DFT results

Sr2LaSbO6 (P21/c), neutral vacancy on the strontium sublattice, 40-atom host supercell / DSH / computed largest energy gap near the Fermi level: 4.119 eV / computed highest occupied to lowest unoccupied eigenvalue gap: 2.308 eV / net μ_spin per cell: 2 μ_B / maximum spin magnetic moment on a single atom: 0.795 μ_B
LaCoN3 (C2/m), iron incorporated on the cobalt sublattice, dopant: Fe, 8.33% / BEEF-vdW / computed largest energy gap near the Fermi level: 0.468 eV / computed highest occupied to lowest unoccupied eigenvalue gap: 0.468 eV
Cs3RbAu2P2 (Pm), neutral Au-on-Cs antisite (site 1 of 3), 32-atom cell / HSE06 hybrid DFT / computed largest energy gap near the Fermi level: 1.334 eV / computed highest occupied to lowest unoccupied eigenvalue gap: 1.334 eV
K2AgCoH6 (P-3m1) / DFT-LDA / computed largest energy gap near the Fermi level: 1.431 eV / computed highest occupied to lowest unoccupied eigenvalue gap: 1.431 eV
PbGeI4 (C2/m), aluminum incorporated on the lead sublattice, dopant: Al, 16.7% / HSE06 hybrid DFT / computed largest energy gap near the Fermi level: 1.425 eV / computed highest occupied to lowest unoccupied eigenvalue gap: 0.805 eV / net μ_spin per cell: 1 μ_B / maximum spin magnetic moment on a single atom: 0.278 μ_B
Ga2NP (P1), selenium incorporated on the phosphorus sublattice (site 2 of 2), 1 out of 8 / TASK / computed largest energy gap near the Fermi level: 1.194 eV / computed highest occupied to lowest unoccupied eigenvalue gap: 0.000 eV
SnGe4S4Te (Cm) / HSE03 (remark: doubtful: this method may have relaxed the cell to another structure than the given one) / computed largest energy gap near the Fermi level: 0.204 eV / computed highest occupied to lowest unoccupied eigenvalue gap: 0.204 eV
Cd3Zn5S4Se4 (P3m1), P substituting for Se (site 1 of 4), 1 in 12 / HSE06 hybrid DFT / computed largest energy gap near the Fermi level: 1.626 eV / computed highest occupied to lowest unoccupied eigenvalue gap: 0.000 eV
Rb2OsF2Cl4 (C2/m), neutral Cl vacancy, 36-atom cell / TPSSh (remark: doubtful) / computed largest energy gap near the Fermi level: 0.784 eV
In4AlAs3Sb2 (P1) / HSE06 hybrid DFT / computed largest energy gap near the Fermi level: 0.277 eV / computed highest occupied to lowest unoccupied eigenvalue gap: 0.277 eV
H6AlO4Br (C2/c), chlorine incorporated on the bromine sublattice, 1 out of 4 / DD-r2SCANH / computed largest energy gap near the Fermi level: 8.475 eV / computed highest occupied to lowest unoccupied eigenvalue gap: 8.475 eV
Cs2AgAuTe2 (P-6m2) / HSE06 hybrid DFT / computed largest energy gap near the Fermi level: 0.231 eV / computed highest occupied to lowest unoccupied eigenvalue gap: 0.231 eV
ordered CdS0.5Se0.5 (Pmm2), neutral vacancy on the cadmium sublattice (site 6 of 6), 32-atom host supercell / mTASK / computed largest energy gap near the Fermi level: 2.509 eV / computed highest occupied to lowest unoccupied eigenvalue gap: 0.000 eV
YSc2In3N6 (P4/mmm), neutral vacancy on the indium sublattice (site 2 of 2), 48-atom host supercell / HSE06 hybrid DFT (remark: doubtful: the moment doesn't fit the electron count, so bands are partly filled on this k-mesh) / computed largest energy gap near the Fermi level: 0.504 eV / computed highest occupied to lowest unoccupied eigenvalue gap: 0.000 eV / net μ_spin per cell: 1.75 μ_B / maximum spin magnetic moment on a single atom: 0.236 μ_B
Hf2ZrS4Se2, neutral Zr vacancy in a sheet, 36-atom cell / HSE06 hybrid DFT (remark: doubtful: a hybrid seldom loses a moment, so this one has probably kept a false state from its start) / computed largest energy gap near the Fermi level: 1.151 eV / net μ_spin per cell: 0.000 μ_B / maximum spin magnetic moment on a single atom: 0.298 μ_B
Ga2AlN3 (P3m1), C substituting for N (site 2 of 6), 4.17% C / DFT (PBEsol) / computed largest energy gap near the Fermi level: 1.953 eV / computed highest occupied to lowest unoccupied eigenvalue gap: 0.000 eV [measured: Ga2AlN3 (alloy, P63mc): band gap 4.09 eV (film, photoluminescence peak)]
chalcostibite copper antimony disulphide, carbon incorporated on the sulfur sublattice (3-fold site), dopant: C, 12.5% / r2SCAN meta-GGA (remark: doubtful: the cells may differ in a second way, such as a distortion that only some of them made, so their differences needn't come from the stated change) / computed largest energy gap near the Fermi level: 0.247 eV [measured: CuSbS2 (Pnma): optical gap 1.5 eV (surface oxidised to antimony oxide, optical measurements)]
wurtz-kesterite Ag2ZnSiS4, germanium incorporated on the silicon sublattice, 1 out of 4 / HSE06 hybrid DFT / computed largest energy gap near the Fermi level: 2.754 eV / computed highest occupied to lowest unoccupied eigenvalue gap: 2.754 eV [measured: undoped Ag2ZnSiS4 (monoclinic, Pc): band gap 3.28 eV (direct)]
HgZnSeTe (Pm) / HSE06 hybrid DFT / computed largest energy gap near the Fermi level: 0.691 eV / computed highest occupied to lowest unoccupied eigenvalue gap: 0.691 eV
Ba2MgSeO6 (Fm-3m), neutral vacancy on the oxygen sublattice, 40-atom host supercell / HSE06 hybrid DFT / computed largest energy gap near the Fermi level: 2.318 eV / computed highest occupied to lowest unoccupied eigenvalue gap: 2.318 eV
NaHf2VF11 (C2/m), neutral vacancy on the fluorine sublattice (site 5 of 5), 30-atom host supercell / r2SCAN meta-GGA / computed largest energy gap near the Fermi level: 5.258 eV / computed highest occupied to lowest unoccupied eigenvalue gap: 1.739 eV
coesite (SiO2) (C2/c), Se substituting for O (site 2 of 5), 1 in 16 / HSE06 hybrid DFT / computed largest energy gap near the Fermi level: 5.236 eV / computed highest occupied to lowest unoccupied eigenvalue gap: 5.236 eV [measured: undoped SiO2 (amorphous, fused silica): band gap 8.9 eV]
In2Ga3AlSb6 (P-4m2), silicon incorporated on the antimony sublattice (site 1 of 3), 1 out of 12 / HSE06 hybrid DFT / computed largest energy gap near the Fermi level: 0.630 eV / computed highest occupied to lowest unoccupied eigenvalue gap: 0.000 eV
orthorhombic magnesium germanium nitride (Pna21), gold incorporated on the magnesium sublattice, 1 out of 8 / r2SCAN meta-GGA / computed largest energy gap near the Fermi level: 1.568 eV / computed highest occupied to lowest unoccupied eigenvalue gap: 0.282 eV [measured: MgGeN2 (Pna21): band gap 4.28 eV (film, optical transmittance)]
ordered MoS1.5Te0.5 (P-3m1), neutral vacancy on the tellurium sublattice, 36-atom host supercell / HSE06+D3(BJ) / computed largest energy gap near the Fermi level: 0.354 eV / computed highest occupied to lowest unoccupied eigenvalue gap: 0.354 eV
3R-copper indium oxide, phosphorus incorporated on the indium sublattice, 1 out of 7 / r2SCANh / computed largest energy gap near the Fermi level: 1.805 eV / computed highest occupied to lowest unoccupied eigenvalue gap: 1.805 eV
TaSe2H (R3m), neutral vacancy on the hydrogen sublattice, 28-atom host supercell / HLE17 / computed largest energy gap near the Fermi level: 0.794 eV / computed highest occupied to lowest unoccupied eigenvalue gap: 0.164 eV
NaY3SiS7 (P63), neutral interstitial silicon, 24-atom host supercell / HSE06 hybrid DFT / computed largest energy gap near the Fermi level: 1.686 eV / computed highest occupied to lowest unoccupied eigenvalue gap: 1.686 eV
WMo4S4Se6, arsenic incorporated on the sulfur sublattice (site 4 of 4) in a sheet, dopant: As, 25% / TASK / computed largest energy gap near the Fermi level: 1.167 eV / computed highest occupied to lowest unoccupied eigenvalue gap: 0.000 eV
hexagonal zinc(II) sulfide, sodium incorporated on the zinc sublattice, 1 out of 18 / r2SCAN+D3(BJ) / computed largest energy gap near the Fermi level: 2.803 eV / computed highest occupied to lowest unoccupied eigenvalue gap: 0.000 eV [measured: undoped ZnS (2H, P63mc): band gap 3.91 eV (2 K, gap at Gamma)]
CsCaMnCl6 (C2) / HSE06 hybrid DFT / computed largest energy gap near the Fermi level: 2.148 eV / computed highest occupied to lowest unoccupied eigenvalue gap: 2.037 eV / maximum spin magnetic moment on a single atom: 3.853 μ_B
Cs2SnSb2 (C2/c), Bi substituting for Sb, 1 in 12 / HSE06 hybrid DFT / computed largest energy gap near the Fermi level: 1.240 eV / computed highest occupied to lowest unoccupied eigenvalue gap: 1.240 eV